formula & symmetry & theory & result & observed \\
\hline
cubic perovskite potassium vanadium trifluoride & - & r2SCAN+rVV10 & mean atomic volume 13.9 Å³ per atom & volume = 14.10 Å³/atom (diffraction) \\
U$_3$Cu$_4$Ge$_4$ & Immm, no. 71 & the Hubbard-I limit (on PBEsol, with multiplets scaled as the lanthanides' are) & valency of the f-element ion within the Hubbard-I approximation 4; Hubbard-I excitation energy for fⁿ → fⁿ⁺¹ + valence-band hole 0.2 eV & - \\
B2 CoGa & - & r²SCAN & rigidity modulus 93 GPa; modulus of elasticity in tension 238 GPa & - \\
Li$_2$CdAl$_2$Te$_5$ & C2, no. 5 & HSEsol & calculated E$_g$ (direct) 2.94 eV; volumetric mass density 4.53 g/cc; E$_{compound}$ − E$_{competing}$ phases 15 meV atom⁻¹ & - \\